First-principles data

r²SCAN gives GaAlAs2 [#156] a lattice constant a of 3.999 Å and a lattice constant c of 19.77 Å.

PBEsol predicts that a nanosheet of VCr2SeSTe4 (remark: doubtful) has a lattice constant a of 3.380 Å, a lattice constant b of 18.05 Å and a height between the outermost atoms of 3.781 Å.

RPBE predicts that the (0001) surface of InCu3O2 [R-3m] (9.7 Å film) has a work function of 4.37 eV.

r2SCAN+D3(BJ) predicts that Si substituting for N (next to 1 Al and 3 Ga) in Ga4AlN3P2 [R3m] (11.1% Si) (remark: doubtful) has a density of states within about 0.4 eV of the Fermi level of 0.125 states/eV per atom.

PBE gives the (10-10) face of ScInF6 [#148] (4.9-Å-thick slab) (remark: doubtful: it includes the strain energy of another functional's geometry) a surface energy of 0.54 J/m2.

PBEsol gives the (100) face of CeNi2GaAs [#107] (4.1-Å-thick slab) a surface energy of 1.37 J/m2.

PBEsol+D3(BJ) gives a nanosheet of SnSSe [#186] (1-layer) (remark: doubtful) an electron affinity of 5.32 eV.

optB88-vdW gives a nanosheet of 1T-HfSe2 [#164] (2-layer) a cleavage energy of 0.40 J/m2.

PBE0@PBE predicts that MgZnO2 [#160] has a calculated smallest direct gap of 4.186 eV. Experiment gives MgZnO2 (alloy, P63mc) a band gap of 4.5 eV (film).

PBEsol predicts that Zn4Se2TeS [#121] (remark: doubtful) has a mean electronic relative permittivity of 7.594 and a long-wavelength refractive index (mean over directions) of 2.756.

PBE gives Fe2AlB2 MAB phase (remark: doubtful: the average over energy may be far from the value at the Fermi level itself, and can even change the other way) a density of states within about 0.4 eV of the Fermi level of 0.421 states/eV per atom.

PET-OMat-S (machine-learned potential) gives AlGa5P6 [P31m] a formation energy of -0.45 eV/atom.